Crystal, Symmetry, System, Method, Remark, Result, expt.
InAlN2, P3m1, "+1% uniaxial strain along [0001], other dimensions held", GLLB-SC, -, calculated VBM–CBM gap 1.94 eV, "Al0.5In0.5N (alloy, wurtzite, P63mc): optical gap = 2.56 eV (film, sputtered on sapphire, degenerate n-type 10^20-10^21 cm-3, Burstein-Moss shifted)"
ordered Ge0.5Si0.5O2, C2, -, DFT-PBE, -, electron band mass 0.59 mₑ, -
Ga2AlPAs2, Imm2, -, DFT-PBEsol, -, incompressibility 74 GPa, -
AuFeB8, C2/m, -, DFT-PBEsol, doubtful, D_calc 6.857 g/cm3; avg. NN distance rNN 1.768 Å; a 6.803 Å; b lattice parameter 2.886 Å; lattice parameter c 8.890 Å; interaxial angle β in the conventional cell 109.7 degrees, -
PtZrS4, -, "two-dimensional structure, uniaxially strained in-plane by -1%, normal to a shortest lattice vector", DFT-PBEsol, -, valence band maximum below the vacuum level 5.85 eV, -
ε-niobium nitride, P63/mmc, -, DFT (r2SCAN), -, volume per atom 10.8 Å³/atom, NbN (Fm-3m): volume = 10.52 Å³/atom (diffraction)
RbH (rubidium hydride), Fm-3m, in the unit cell of KH, DFT-PBEsol, without LO-TO splitting, ω_max(Γ) 585 1/cm, -
AlGaNAs, P3m1, -, PET-OMAD-S (machine-learned potential), -, volume per atom 16.5 Å³/atom, -